When a (110) slab of RhPt$_{3}$Bi$_{8}$ (space group P2/m) is calculated with r2SCAN+rVV10, the work function is 4.55 eV. When a (010) slab of germanium monoxide (GeO) (space group P2$_{1}$2$_{1}$2$_{1}$) is calculated with DFT (r2SCAN), the ionization energy is 5.56 eV. When chalcopyrite copper gallium telluride (space group I$\bar{4}$2d) is calculated with Boltzmann equation in r2SCAN+rVV10, the relative coherence contribution to the lattice thermal conductivity at 300 K (BTE, r2SCAN) is 1.00 %, the ratio of maximum to minimum directional lattice thermal conductivity at 300 K from the Boltzmann transport equation with the r2SCAN functional is 1.00, the lowest principal lattice thermal conductivity at 300 K from the phonon Boltzmann equation with r2SCAN force constants is 13.14 W/m·K, the r2SCAN BTE mode-averaged phonon linewidth normalized by frequency at 300 K is 1.00 % and the directionally averaged lattice thermal conductivity κ$_{L}$ at 300 K from the r2SCAN phonon BTE is 13.15 W/m·K. As measured, it has a thermal conductivity of 8 W/(m K) (polycrystal, 295 K, laser flash with Dulong-Petit heat capacity). When V$_{5}$Ge$_{3}$ (space group P6$_{3}$/mcm) is calculated with DFT (r2SCAN), the maximum atomic magnetic moment μ$_{max}$ is 1.47 μ_B, the magnetization is 0.17 T and the magnitude of the spin polarization at the Fermi level is 20 %.